PBEsol run on LaY4In5 (space group P4/mmm) finished: volume = 26.2 A^3/atom
WC run on cubic KAsN2 (space group Fd-3m) finished: volume = 16.6 A^3/atom
r2SCAN+SOC run on tetragonal CuGa2Te4 (space group I-42m), started as I-42m finished: volume = 29.5 A^3/atom
PBEsol run on ScAlSi2 (space group P-3m1) finished: volume = 17.4 A^3/atom
PET-OMat-S (machine-learned potential) run on monoclinic InCu2Sb (space group P21/m) finished: volume = 18.8 A^3/atom
r2SCAN run on rhombohedral HgZn5S4Te2 (space group R3) finished: volume = 23.3 A^3/atom
r2SCAN run on Zn5HgSe3Te3 (space group P3m1) finished: volume = 26.7 A^3/atom
PBEsol run on rhombohedral Ga2Al5Sb7 (space group R3m), -1% biaxial strain in the (0001) plane finished: volume = 28.7 A^3/atom
PBEsol run on orthorhombic Ti2Ru7 (space group Fmmm), +0.5% uniaxial strain along [001] finished: volume = 14.4 A^3/atom
PBEsol run on Cd5S2Se2Te (space group P1), Cm order with 58% unlike pairs finished: volume = 22.2 A^3/atom
PBEsol run on Cu2Sb-type MnAlGe (space group P4/nmm) finished: volume = 14.4 A^3/atom; vs measured: volume = 15.15 Å³/atom (diffraction)
rev-vdW-DF2 run on Ti (space group Fm-3m) finished: volume = 17.0 A^3/atom; vs measured: Ti (P63/mmc): volume = 17.64 Å³/atom (diffraction)
BEEF-vdW run on Sc2Zr2Se3S3 (space group Pm) finished: volume = 23.4 A^3/atom
PET-OMat-S (machine-learned potential) run on FeCu3Ni3 (space group R3m) finished: volume = 11.3 A^3/atom
rev-vdW-DF2 run on trigonal Y2CAt2 (space group P-3m1) finished: volume = 28.0 A^3/atom
PBEsol run on tetragonal TaSiNi12Ga2 (space group I4/mmm) finished: volume = 11.1 A^3/atom
SevenNet-l3i5 (machine-learned potential) run on monoclinic TaCr2MnO8 (space group Cm) finished: volume = 12.4 A^3/atom
PBEsol run on rhombohedral Ga7As3Bi4 (space group R3m) finished: volume = 27.7 A^3/atom
HISS run on trigonal Pt2Pd3Si4 (space group P3m1), at 10 GPa finished: volume = 14.8 A^3/atom
PBEsol run on tetragonal SrMoFeP2 (space group I-4m2) finished: volume = 17.8 A^3/atom
rev-vdW-DF2 run on As2S3 (space group P-1), +0.5% uniaxial strain along [010] finished: volume = 24.3 A^3/atom; vs measured: unstrained As2S3 (P-1): volume = 24.42 Å³/atom (diffraction)
PET-OMat-S (machine-learned potential) run on UNi2Ge2 (space group I4/mmm), +1% biaxial strain in the (100) plane finished: volume = 16.1 A^3/atom; vs measured: unstrained UNi2Ge2 (I4/mmm): volume = 15.96 Å³/atom (diffraction)
PBEsol run on orthorhombic YNiGe2 (space group Cmcm), +2% biaxial strain in the (010) plane finished: volume = 17.6 A^3/atom
PET-OMAD-S (machine-learned potential) run on rhombohedral In3Al5P6As2 (space group R3m) finished: volume = 22.8 A^3/atom